First-principles data

- Ti2AlN (space group P63/mmc): r²SCAN phonon resistivity ρph perpendicular to c at T = 300 K 16.13 μΩ cm, c-axis ρe-ph at 300 K 24.27 μΩ cm, e-ph coupling constant 0.282, electronic mean free path at T = 300 K 8.207 nm [measured: resistivity 34.3 μΩ cm (211 MAX phase, 300 K, sample b, residual resistivity ratio 2.8), resistivity 39 μΩ cm (295 K)]
- NbSiAs (space group No. 129), biaxial ε∥ = -1%, (001) plane: PBEsol (remark: doubtful) phonon resistivity ρph perpendicular to c at T = 300 K 30.63 μΩ cm, c-axis ρe-ph at 300 K 51.35 μΩ cm, e-ph coupling constant 0.160, electronic mean free path at T = 300 K 16.53 nm [measured: unstrained NbSiAs (P4/nmm): resistivity 410 μΩ cm (300 K)]
- VNb2CN2 (space group No. 187), at the lattice parameters of TaNb2CN2: PBEsol phonon resistivity ρph perpendicular to c at T = 300 K 15.72 μΩ cm, c-axis ρe-ph at 300 K 111.4 μΩ cm, e-ph coupling constant 0.257, electronic mean free path at T = 300 K 7.144 nm
- Be (space group No. 194): r²SCAN phonon resistivity ρph perpendicular to c at T = 300 K 2.890 μΩ cm, c-axis ρe-ph at 300 K 3.868 μΩ cm, e-ph coupling constant 0.171, electronic mean free path at T = 300 K 66.58 nm [measured: resistivity 3.13 μΩ cm (α, hcp, in the basal plane, 298 K), resistivity 3.54 μΩ cm (α, hcp, along c, 298 K), electron–phonon coupling constant 0.23 (by McMillan's formula, from Tc and Debye temperature, mu* = 0.1)]
- CaNi2P2 (space group No. 139): PBEsol phonon resistivity ρph perpendicular to c at T = 300 K 16.51 μΩ cm, c-axis ρe-ph at 300 K 8.221 μΩ cm, e-ph coupling constant 0.251, electronic mean free path at T = 300 K 10.98 nm
- Ru3Rh (space group No. 187): r²SCAN phonon resistivity ρph perpendicular to c at T = 300 K 8.004 μΩ cm, c-axis ρe-ph at 300 K 11.32 μΩ cm, e-ph coupling constant 0.432, electronic mean free path at T = 300 K 7.260 nm
- HfZrBSi (space group No. 123), at the lattice parameters of HfZrCSi: r²SCAN phonon resistivity ρph perpendicular to c at T = 300 K 9.669 μΩ cm, c-axis ρe-ph at 300 K 10.33 μΩ cm, e-ph coupling constant 0.338, electronic mean free path at T = 300 K 12.86 nm
- ZrNbCN (space group No. 156), at the lattice parameters of VNbCN: PBEsol phonon resistivity ρph perpendicular to c at T = 300 K 13.73 μΩ cm, c-axis ρe-ph at 300 K 8.006 μΩ cm, e-ph coupling constant 0.261, electronic mean free path at T = 300 K 16.20 nm
- NiCu3 (space group No. 187): PBEsol phonon resistivity ρph perpendicular to c at T = 300 K 2.927 μΩ cm, c-axis ρe-ph at 300 K 3.986 μΩ cm, electronic mean free path at T = 300 K 26.76 nm [measured: Cu0.75Ni0.25 (alloy, Fm-3m): resistivity 30.6 μΩ cm (polycrystal, 293 K, annealed, nominal composition)]
- HfTaCN (space group P3m1): PBEsol phonon resistivity ρph perpendicular to c at T = 300 K 32.28 μΩ cm, c-axis ρe-ph at 300 K 14.63 μΩ cm, e-ph coupling constant 0.350, electronic mean free path at T = 300 K 10.37 nm
- WTiC2 (space group No. 187), at the lattice parameters of WMoC2: r²SCAN phonon resistivity ρph perpendicular to c at T = 300 K 69.96 μΩ cm, c-axis ρe-ph at 300 K 93.92 μΩ cm, e-ph coupling constant 1.074, electronic mean free path at T = 300 K 1.751 nm
- ZrGeSb (space group No. 129): PBEsol phonon resistivity ρph perpendicular to c at T = 300 K 14.46 μΩ cm, c-axis ρe-ph at 300 K 63.10 μΩ cm, e-ph coupling constant 0.307, electronic mean free path at T = 300 K 10.28 nm